Formula  Symmetry  Case  Theory  Remark  Result  measured
tungsten disulfide  P63/mmc  -  LDA  -  calculated lowest direct band-gap energy E_dir 1.812 eV  smallest direct gap = 1.97 eV (spectroscopic ellipsometry)
CaF2-type nickel disilicide  -  at p = 9 GPa  GFN1-xTB (tight binding)  -  cell volume per atom 14 Å^3/atom  NiSi2 (Fm-3m) at ambient pressure: volume = 13.17 Å³/atom (diffraction)
bismuth ferrite  R3m  -  r²SCAN  -  ΔEf -1.4 eV per atom  -
Fe-Co-Ni compound Fe2Co3Ni3  P-4m2  -  MACE-MPA-0 (machine-learned potential)  -  ΔEf 0.0 eV per atom  -
ε-indium monoselenide  -  -  PBEsol+D3(BJ)  -  cell volume per atom 28 Å^3/atom  -
PdNi2  C2/c  -  GGA-PBE  -  total magnetic moment per atom 0.6 Bohr magnetons per atom  -
Co-Fe-Pt-Ni compound CoFePtNi  Pmmm  -  LDA  -  total magnetic moment per atom 1.3 Bohr magnetons per atom  CoFePtNi (alloy, Fm-3m): saturation moment per atom = 1.452 μB (50 K, isothermal magnetization)
half-Heusler ZrCoSb  F-43m  -  GGA-PBE  -  minimum optical phonon frequency ω_min at the Γ point (imaginary modes negative) 198.5 cm-1; average high-frequency dielectric constant 18.63; directionally averaged long-wavelength refractive index 4.317; optical birefringence (extraordinary minus ordinary) 0.000  -
ruthenium vanadium tantalum oxide RuV4TaO12  Cmmm  -  PET-OMat-S (machine-learned potential)  -  bulk modulus K 202 GPa  -
CuAu-I ordered In0.5Ga0.5As  P-4m2  -  GGA-PBEsol  -  cell volume per atom 25 Å^3/atom  -
PdAu2Bi  P3m1  at 8 GPa  r²SCAN  -  cell volume per atom 19 Å^3/atom  -
lead zirconium tin oxide Pb3ZrSn2O9  P4mm  -  GGA-PBEsol  doubtful: the result may have an error that comes from the set-up or the analysis  average distance from the Sn site to its first coordination shell 2.043 angstrom  -
cubic CsO4Cl  F-43m  -  r²SCAN  -  calculated band gap Eg 6.3 eV  -
LiCuIBr  P3m1  -  r²SCAN  -  single-crystal elastic constant C33 40.26 GPa; single-crystal elastic constant C44 6.86 GPa  -
La2TaPO8  Cm  -  r²SCAN  doubtful: it includes the strain energy of another functional's geometry  ΔEf -3.2 eV per atom  -
GeSi9  I-4  -  GGA-PBE  -  single-crystal elastic constant C13 54.66 GPa; single-crystal elastic constant C33 148.8 GPa; single-crystal elastic constant C44 73.37 GPa; Hill-averaged Poisson ratio 0.212; Vickers hardness (empirical model) 9.270 GPa; longitudinal sound velocity vl (polycrystalline) 8.023 km s⁻¹  -
Ti  Fm-3m  -  AM05  -  electronic DOS in a window of about ±0.2 eV centered on the Fermi energy 1.642 states/eV per atom; average vF 3.552 10⁵ m/s; modulus of rigidity (Hill average) 34.30 GPa; aggregate Young's modulus Y (VRH) 93.82 GPa; single-crystal elastic constant C11 136.1 GPa; single-crystal elastic constant C12 109.4 GPa  Ti (P63/mmc): shear modulus = 43.8 GPa (293 K, isotropic aggregate), Young's modulus = 116 GPa (ultrasonic pulse-echo)
ordered MoS0.5Se0.5Te  P3m1  -1.5% equibiaxial strain in (0001)  PBE+D3(BJ)  -  cell volume per atom 20 Å^3/atom  -
Ge2ZrNbO6  Amm2  -  r²SCAN  -  cell volume per atom 14 Å^3/atom  -
HfTaSe2Te2  -  ultrathin sheet, uniaxial strain of +4% parallel to the shortest primitive vector  GGA-PBEsol  doubtful  work function Φ 4.5 eV  -
zirconium vanadium carbide ZrVC2  R-3m  under uniaxial strain of -3.6% in the [11-20] direction  PW91  -  electronic DOS in a window of about ±0.2 eV centered on the Fermi energy 0.450 states/eV per atom; average vF 3.926 10⁵ m/s; strain energy per atom 19.90 meV per atom; uniaxial tensile stress (negative in compression) -16.09 GPa  -
scandium indium aluminum nitride ScIn2Al3N6  P3m1  -  r²SCAN  -  cell volume per atom 13 Å^3/atom  -
Ti2Fe4GeC  R-3m  -  PET-OMat-S (machine-learned potential)  -  single-crystal elastic constant C44 71.62 GPa  -
Hf3S5Te  -  ultrathin sheet  HSE06@PBE  -  calculated lowest direct band-gap energy E_dir 2.316 eV  -